{"formula": "Na3MgTaO5", "sg": "P-1", "xc": "r2SCAN+rVV10", "mean atomic volume [Å3/atom]": 11.1}
{"formula": "Co2PdPtGe2", "sg": "P4mm", "xc": "r2SCAN", "mean atomic volume [Å3/atom]": 13.7}
{"formula": "Sc46Ta15Al47", "sg": "#225", "xc": "r2SCAN", "mean atomic volume [Å3/atom]": 19.0}
{"formula": "wulfenite (PbMoO4)", "lab value": "volume 14.88 Å³/atom (diffraction)", "xc": "r2SCAN", "mean atomic volume [Å3/atom]": 15.0}
{"formula": "CaPt3P2F2", "sg": "#12", "xc": "r2SCAN", "mean atomic volume [Å3/atom]": 15.5}
{"formula": "Mn4Ni2Cu2N", "sg": "I4/mmm", "xc": "r2SCAN", "mean atomic volume [Å3/atom]": 11.8}
{"formula": "Sr2In3N2", "sg": "#11", "xc": "r2SCAN", "mean atomic volume [Å3/atom]": 22.4}
{"formula": "Be2SiON2", "sg": "#186", "xc": "r2SCAN", "mean atomic volume [Å3/atom]": 8.1}
{"formula": "Mg2Zn2SiN4", "sg": "#61", "xc": "r2SCAN", "mean atomic volume [Å3/atom]": 11.5}
{"formula": "Cu2IrMoRe2S8", "sg": "#121", "xc": "r2SCAN", "mean atomic volume [Å3/atom]": 16.8}
{"formula": "Fe2Ti3N3", "sg": "#139", "xc": "r2SCAN", "mean atomic volume [Å3/atom]": 10.2}
{"formula": "TmCrGe", "sg": "#63", "xc": "r2SCAN", "mean atomic volume [Å3/atom]": 19.4}